## Ba2Fe2O5 in P4/mmm, #123
DFT-PBEsol results
remark: not the ground state; doubtful
volume: 13 Å³/atom

## ZnAc2O4 in I4/mmm
DFT-HSE06 results
volume: 15 Å³/atom

## Na2H11PO8 in Pmn21, +1.5% uniaxial strain along [100]
PET-OMat-S+D3(BJ) (machine-learned potential) results
volume: 9 Å³/atom
measured: unstrained Na2H11PO8 (Pmn21): volume 9.72 Å³/atom (diffraction)

## C48H20Cl4 in P-1, #2, under 2 GPa pressure
PET-MAD-S 1.6+D3(BJ) (machine-learned potential) results
volume: 9 Å³/atom
measured: C48H20Cl4 (P-1) at ambient pressure: volume 10.75 Å³/atom (200 K, diffraction)

## Sc2YAlN4 in Cmm2, #35
PET-OMat-S (machine-learned potential) results
volume: 12 Å³/atom

## In3AlGaPAs4 in C2, #5, -3% (100) biaxial strain
DFT-PBEsol results
volume: 25 Å³/atom

## Nb2W5 in R-3m, -1% biaxial strain in the (11-20) plane
DFT-PBEsol results
volume: 16 Å³/atom

## TaWZr2C4 in R-3m, #166
PET-MAD-S 1.6 (machine-learned potential) results
volume: 12 Å³/atom